DFT results

crystal, space group, case, experiment, functional, remark, result
Ti8Al4C3O, P63/mmc, -, -, DFT-r2SCAN, -, bulk modulus B0 151 GPa
RbCuZrTe3, P21/m, -, -, DFT-r2SCAN, -, ρ 5.32 g/cm3; formation energy with respect to competing phases -29 meV atom⁻¹; cohesive energy Ec 3.82 eV/atom
Na2U2O7, C2/m, -, -, DFT-r2SCAN, -, modulus of rigidity 38 GPa
tin sesquioxide, #148, -, -, r2SCAN+rVV10, -, bulk modulus B0 40 GPa
ZnInAsTe, #160, -, -, "derived from AMSET without the carriers' screening of phonons (r2SCAN's bands fitted to HSE06's, with spin-orbit coupling), and from the phonons' Boltzmann equation (r2SCAN+rVV10)", -, peak p-type ZT at 600 K with the lattice thermal conductivity scaled from 300 K 0.193
Ca₂HgCdSe₄, #121, -, -, r2SCAN+rVV10, -, "lattice contribution to the thermal conductivity along a at 300 K (Boltzmann transport, r2SCAN functional) 0.97 W/mK; component of the lattice thermal conductivity tensor along b at 300 K (DFT-r2SCAN, BTE) 0.97 W/mK; lattice thermal conductivity κL in the c direction at 300 K from the phonon BTE with the r2SCAN functional 0.50 W/mK; phonon mean-free-path at a normalised accumulated thermal conductivity of 0.5 at 300 K (Peierls–Boltzmann equation, r²SCAN) 5.4 nm; r2SCAN-BTE orientationally averaged lattice thermal conductivity at 300 K in the isotopically pure limit 0.81 W/mK; four-phonon scattering rate of heat-carrying phonons normalized to their total rate at 300 K (Boltzmann equation, r2SCAN functional) 29.0 %"
half-Heusler MgCuSn(100) slab, -, -, -, DFT-r2SCAN, -, work function 4.06 eV
MgCoF₆, #148, -, -, DFT-r2SCAN, -, ρ 3.36 g/cm3; formation energy with respect to competing phases 2 meV atom⁻¹; cohesive energy Ec 4.03 eV/atom
Sr₂Al₇Ge, #99, -, -, linear response in r2SCAN, -, λep (r2SCAN) 0.48
Rb₂PbO₃, #62, -, -, DFT-r2SCAN, -, net magnetization 0.00 μB/atom
half-Heusler TiPtGe, F-43m, -, -, "AMSET without the carriers' screening of phonons (r2SCAN's bands fitted to HSE06's, with spin-orbit coupling)", -, "relative contribution of polar optical phonons to hole scattering in the pure crystal at 900 K 89 %; p-type power factor anisotropy at 900 K (AMSET, best-axis peak over worst-axis value at the same doping) 1.0; AMSET best-axis power factor S²σ at optimal hole doping at 900 K 59.8 μW/(cm K²); p-type conductivity at p = 10¹⁹ cm⁻³ and 900 K (AMSET) 24 S/cm; μp from AMSET at 900 K and 10¹⁹ holes/cm³ 15 cm2/V·s"
Y₂Ni₄ZnSi₃(112) slab, #115, non-spin-polarized, -, DFT-r2SCAN, -, work function 4.06 eV
Ba₃Ru₂O₉, #166, "gap: HSE06, wavelength: 365, period: 100, width: 30, height: 150", -, "r2SCAN, with independent particles", -, n_film(365 nm) 1.73; k_film(365 nm) 1.28
In3AsSe3, Cm, (001) surface, -, r2SCAN+rVV10, may be polar, surface energy γ 0.62 J/m2
Y₄BiTe₃(100) slab, #221, -, -, r2SCAN+rVV10, -, surface energy γ 0.56 J/m2
Sr₂Rh₁₂Sn₇(12-31) slab, #174, -, -, DFT-r2SCAN, -, surface energy γ 1.36 J/m2
triazidoheptazine(10-11) slab, #176, -, -, DFT-r2SCAN, -, surface energy γ 0.05 J/m2
BaPd₅, #191, -, "density 9.66 g/cm³ (CaCu5 type, X-ray density, X-ray powder diffraction)", DFT-r2SCAN, -, ρ 9.57 g/cm3; formation energy with respect to competing phases -16 meV atom⁻¹; cohesive energy Ec 4.11 eV/atom; density of states at the Fermi level 0.91 per eV per atom
Ca₂VN₃, #15, -, -, GW (G₀W₀@r2SCAN), -, computed bandgap energy 2.94 eV
AgPtPS₂, #36, -, -, HSE06+D3, -, computed bandgap energy 0.99 eV
chalcopyrite BeSiSb₂, -, -, -, HSE06+D3, -, net magnetization 0.00 μB/atom
Ba4BiInO8, Cmmm, -, -, DFT-HSE06, -, net magnetization 0.00 μB/atom
Ba₄P, #166, -, -, DFT-r2SCAN, -, E_form -0.62 eV/atom
Nb5Se8, C2/m, -, -, r2SCAN+rVV10, -, maximum magnetic moment on an individual atom 0.88 μ_B; magnetic polarization J 0.00 T; abs((N_↑ − N_↓)/(N_↑ + N_↓)) at EF 0.00 %; energy by which FM order is favored over the best competing order -74 meV per magnetic atom
2H-gallium(II) sulfide, -, -, -, r2SCAN+rVV10, -, "lattice thermal conductivity along the most conductive direction at 300 K (BTE, r2SCAN) 40.27 W/mK"
CaMn2P2, P-3m1, -, -, DFT-r2SCAN, -, ρ 3.63 g/cm3; formation energy with respect to competing phases -145 meV atom⁻¹; cohesive energy Ec 4.06 eV/atom
Li₃Bi₅(PO₄)₆, #1, -, -, DFT-HSE06, -, computed smallest direct gap 5.72 eV
PmCuOSe, #129, -, -, DFT-r2SCAN, -, E_form -2.15 eV/atom
Ta5Mo3, P4/mmm, -, -, "the Boltzmann equation for a metal (on r2SCAN's electron-phonon coupling, with PBEsol's spin-orbit correction)", -, "electronic mean free path ℓ at T = 300 K from r²SCAN, with any spin–orbit coupling correction included 7.1 nm; resistivity due to phonon scattering at 300 K, calculated with the r2SCAN functional and any correction for spin-orbit interaction 12.27 μΩ·cm; electrical resistivity of a square nanowire 8 nm wide at 300 K (r2SCAN, with any SOC correction) 17.9 μΩ·cm; electron Drude lifetime τD at T = 300 K from r2SCAN, with spin–orbit correction if any 9.6 fs; maximum-to-minimum directional resistivity ratio 2.04; minimum eigenvalue of the electron-phonon resistivity tensor ρe-ph at 300 K 10.19 μΩ·cm"
TlIBr, #139, -, -, r2SCAN+rVV10, -, E_form -0.62 eV/atom
YPd₃Se₄(211) slab, #223, -, -, DFT-r2SCAN, -, surface energy γ 0.65 J/m2
AlB2-type MnB2, P6/mmm, compare: mixture, "volume 7.93 Å³/atom (diffraction), formation enthalpy -63.4 kJ/mol (at 298 K, by high-temperature solution calorimetry)", DFT (LDA), -, DFT-LDA atomic volume 7.17 Å3/atom; LDA formation energy -0.284 eV/atom; maximum local magnetic moment (LDA) 1.86 μ_B